Calculated properties

crystal & space group & system & functional & net spin moment [μ_B/atom] & experimental value \\
\hline
Ni3Cu & #12 & - & r²SCAN & 0.46 & - \\
Co2PtPdCuSi & #25 & superlattice with 3/3 periodicity & BEEF-vdW & 0.40 & - \\
full-Heusler FeCo2Al & - & - & WC & 1.24 & saturation moment per atom 1.35 μB (polycrystal, 4.2 K, SQUID magnetometry) \\
MnSeTe & - & sheet, two monolayers in the same orientation, selenium above tellurium & LDA & 0.93 & - \\
CoAlGe & #129 & - & r²SCAN & 0.18 & - \\
USbTe & #129 & - & PBEsol+SOC & 0.68 & saturation moment per atom 0.6433 μB (2 K, vibrating-sample magnetometry) \\
VCrPt2 & P4/mmm & 1 + 1 superlattice & PBEsol & 0.15 & - \\
FeReAu2Ga4 & #25 & superlattice with 1/1 periodicity & r²SCAN & 0.33 & - \\
Fe3Ni3C2 & #150 & superlattice with 1/1 periodicity & LDA & 0.47 & - \\
Ta2WFe & #123 & - & HSE12s & 0.35 & - \\
MnCo3Ga2 & #65 & - & WC & 0.73 & - \\
Sc2Mn2CoAl & #12 & - & PBEsol & 0.29 & - \\